Computed values

| Crystal | Space group | Case | Theory | Remark | Volume [Å³/atom] | experiment |
|---|---|---|---|---|---|---|
| Li2 Nb1 S4 V1 | No. 187 | - | r2SCAN | - | 15.3 | - |
| WTiCo8Al2 | P3m1 | - | r2SCAN | doubtful | 12.1 | - |
| Hf3 N1 Nb1 | No. 221 | - | PBEsol | - | 17.1 | - |
| Al6 Fe1 Ge2 | No. 189 | - | HSE06 | - | 15.8 | - |
| BaCdPF | P4/nmm | - | PBEsol | - | 21.6 | - |
| enargite-type copper selenophosphate | - | -1% biaxial strain in the (001) plane | PBEsol | - | 19.8 | unstrained Cu3PSe4 (Pmn21): volume 20.45 Å³/atom (diffraction) |
| Au2 Ge1 O4 Sr1 | No. 23 | - | r2SCAN | - | 16.3 | - |
| I3 Lu1 O9 | No. 14 | - | CHGNet 0.3.0 (machine-learned potential) | - | 16.0 | - |
| C2H5SbO2 | P1 | at 4 GPa | optPBE-vdW | - | 10.3 | - |
| Ba1 O4 Tl2 | No. 63 | - | PET-OMAD-S (machine-learned potential) | - | 15.6 | - |
| NiZrGeAs | P4/nmm | at 4 GPa | r2SCAN | - | 15.7 | - |
| chromium(III) nitride | No. 139 | - | PBEsol | - | 8.5 | CrN (Fm-3m): volume 8.92 Å³/atom (diffraction) |
| Bi3SbS3 | P21/m | +2% biaxial strain in the (100) plane | PBEsol | - | 30.5 | - |
| SnTe | F-43m | - | PET-MAD-S 1.6 (machine-learned potential) | - | 46.0 | SnTe (Fm-3m): volume 31.11 Å³/atom (diffraction) |
| 6R-TaS2 | R3m | -1.6% uniaxial strain along [1-100] | r2SCAN+D3(BJ) | - | 19.0 | unstrained TaS2 (Fmm2): volume 35.06 Å³/atom (diffraction) |
| Al1 Pd2 Y1 | No. 194 | -1% biaxial strain in the (0001) plane | HSE06 | - | 18.6 | - |
| As5 Ce1 | No. 11 | - | PET-OMat-S (machine-learned potential) | - | 23.2 | - |
| Ge4 Ir1 | No. 152 | -3% biaxial strain in the (0001) plane | HISS | - | 16.4 | - |
| CsRbMgI4 | Cmmm | - | PBEsol | - | 43.6 | - |
| C6Al2Cl10N2S4 | P-1 | -2% uniaxial strain along [001] | r2SCAN+D4 | - | 22.0 | unstrained C6Al2Cl10N2S4 (P-1): volume 22.63 Å³/atom (293 K, diffraction) |
| Au2 Cu1 Sb4 | No. 166 | - | r2SCAN | - | 23.6 | - |
| Co4MgIn3 | P4/mmm | - | PET-OMat-S (machine-learned potential) | - | 14.9 | - |
| Ag2 Al1 Ba1 Mg1 | No. 119 | +1% uniaxial strain along [110] | r2SCAN | - | 25.0 | - |
| vacancy-ordered double perovskite Rb2SeBr6 | Fm-3m | +2.4% uniaxial strain along [111] | r2SCAN | - | 33.8 | - |
| Fe8 Ir1 | No. 139 | - | r2SCAN | doubtful: it relaxed to a cell whose proportions differ from the given one's by over 8% | 12.5 | - |
| Mo1 Ti1 | No. 12 | - | r2SCAN+SOC | - | 15.9 | - |
| H7 Sr1 Ta1 | No. 11 | at 3 GPa | HSE06 | - | 9.4 | - |
| Ga2 Se6 Zn3 | No. 146 | -1% biaxial strain in the (10-10) plane | PET-MAD-S 1.6 (machine-learned potential) | - | 23.6 | - |
| Cl4 Ge1 Rb2 | No. 12 | - | PBEsol | - | 28.5 | - |
| Sr4Ga2Ge2BiAs | Pm | - | PBEsol | - | 30.4 | - |
| B1 N2 Sc1 | No. 12 | -1% uniaxial strain along [100] | r2SCAN | - | 9.3 | - |
| Mo2 Si4 Ti1 Zr1 | No. 6 | - | PBEsol | - | 14.8 | - |